[DFT-r2SCAN] SrNb2O11P2 (C2, #5), without spin polarization: crystallographic density Dx = 3.99 g/cm³, cohesive energy = 6.13 eV/atom
[DFT-r2SCAN] IrGdSb (Pnma, #62): magnetic moment per atom = 0.00 μB per atom
[r2SCAN, against HSE06's band edges] Y2TeS2 (Immm), interstitial H: donor ionization energy ΔED from the conduction band edge = 1.16 eV, acceptor level of interstitial hydrogen above the valence-band maximum = 1.46 eV, depth of the defect's deepest level from the nearer band edge = 1.16 eV
[r2SCAN+rVV10, against HSE06's band edges] cubic Li3Bi (Fm-3m), interstitial H: donor ionization energy ΔED from the conduction band edge = 0.73 eV, acceptor level of interstitial hydrogen above the valence-band maximum = 0.08 eV, depth of the defect's deepest level from the nearer band edge = 0.08 eV
[r2SCAN+rVV10] (010) SnLi2PoO6 surface (Pnn2, #34): semilocal ionization energy = 8.19 eV, electron affinity (semilocal DFT) = 6.54 eV
[r2SCAN+rVV10] (0001) Li4TeI2 surface (P-3m1, #164): valence band maximum below the vacuum level = 6.18 eV
[DFT-r2SCAN] C15b Laves phase Ni4MgCa: maximum on-site magnetic moment = 0.39 Bohr magnetons, saturation magnetization = 0.19 T, Fermi-level spin polarization magnitude = 46 %, FM stabilisation energy against the most favourable competing order = 9 meV per magnetic atom
[PET-MAD (on structures that it relaxed, not DFT)] (110) AuPdZr surface (I4mm, #107): MLIP activation barrier Ea for H2 dissociation from the gas phase at MLIP-optimized geometries = 0.07 eV, activation energy for H2* dissociation (ML potential energies and geometries) = 0.45 eV
[BEEF-vdW] Al8Co7 (P4/m, #83): mean atomic volume = 11.9 A^3/atom
[DFT-r2SCAN] low kalsilite (AlKSiO4): crystallographic density Dx = 2.61 g/cm³, energy above the lowest-energy combination of other phases = -52 meV atom⁻¹, cohesive energy = 5.95 eV/atom [experiment: density = 2.6 g/cm³ (kalsilite)]
[DFT-r2SCAN] AuScY (Pnma, #62): formation energy from the elements = -0.73 eV/atom
[DFT-r2SCAN] Rh7Si6Te8 (P21/c, #14): mean atomic volume = 19.6 A^3/atom
[PBEsol] Si: silicon with 5 H added, structure 2e5363: energy relative to the initial configuration = -0.18 eV
[r2SCAN+rVV10] (10-1) CuCsH2S2 surface (P21/c, #14): valence band maximum below the vacuum level = 4.26 eV
[DFT-PBE] LiPtAl2 (Fm-3m), (331) surface: γ_surf = 1.21 J/m²
[DFT-r2SCAN] CuLi2O2 (Immm, #71): formation energy from the elements = -1.54 eV/atom [experiment: formation enthalpy = -1.618 eV/atom (powder, 298 K, HCl solution calorimetry at room temperature)]